{"formula": "CaF2", "sg": "Fm-3m", "case": "at 5 GPa", "xc": "PBE0@PBE", "calculated band gap [eV]": 10.61, "measured": "CaF2 (Fm-3m) at ambient pressure: band gap 11.92 eV"}
{"formula": "Na3VSe4", "sg": "I-43m", "xc": "GW (G0W0@PBE)", "calculated band gap [eV]": 1.84}
{"formula": "bcc V", "case": "+1.5% [001] uniaxial strain", "xc": "r²SCAN", "calculated band gap [eV]": 0.00, "measured": "unstrained V (Im-3m): band gap 0 eV (a metal, no gap)"}
{"formula": "NbC", "sg": "Cmcm", "xc": "r²SCAN", "calculated band gap [eV]": 0.00, "measured": "NbC (NaCl type, Fm-3m): band gap 0 eV (a metal, no gap)"}
{"formula": "GaBP2", "sg": "P-4m2", "case": "in the GaBAs2 lattice", "xc": "LAK", "calculated band gap [eV]": 1.40}
{"formula": "orthorhombic SiS2", "sg": "Ibam", "xc": "PBE+D3(BJ)", "calculated band gap [eV]": 2.58}
{"formula": "rock-salt CsF", "sg": "Fm-3m", "xc": "GW (G0W0@PBE)", "calculated band gap [eV]": 8.30, "measured": "band gap 9.8 eV (single crystal, direct)"}
{"formula": "w-BN", "case": "-0.8% (11-20) biaxial strain", "xc": "GGA-PBE", "calculated band gap [eV]": 5.23, "measured": "unstrained BN (h-BN, P63/mmc): band gap 5.9 eV (approximate)"}
{"formula": "zinc-blende AlP", "sg": "F-43m", "xc": "GGA-PBE", "calculated band gap [eV]": 1.61, "measured": "band gap 2.49 eV (300 K, indirect)"}
{"formula": "Ag3Al", "sg": "Fm-3m", "xc": "LDA", "calculated band gap [eV]": 0.00}
{"formula": "Heusler LiIrGa2", "case": "at 6 GPa", "xc": "LDA", "calculated band gap [eV]": 0.00, "measured": "LiIrGa2 (Fm-3m) at ambient pressure: band gap 0 eV (a metal, no gap)"}
{"formula": "RbN3", "sg": "P4/mmm", "case": "+1.5% (100) biaxial strain", "xc": "PBEsol0", "calculated band gap [eV]": 5.62}
{"formula": "HfSiSe", "sg": "P4/nmm", "case": "in the HfSiS lattice", "xc": "GGA-PBEsol", "calculated band gap [eV]": 0.00}
{"formula": "B19 WIr", "case": "+0.75% (001) biaxial strain", "xc": "r²SCAN", "calculated band gap [eV]": 0.00}
{"formula": "Tl3TaSe4", "sg": "I-43m", "case": "in the Tl3TaS4 lattice", "xc": "HSE06@PBE", "calculated band gap [eV]": 2.59}
{"formula": "zinc-blende GaAs", "sg": "F-43m", "xc": "GGA-PBEsol", "calculated band gap [eV]": 0.41, "measured": "band gap 1.42 eV (300 K, bulk)"}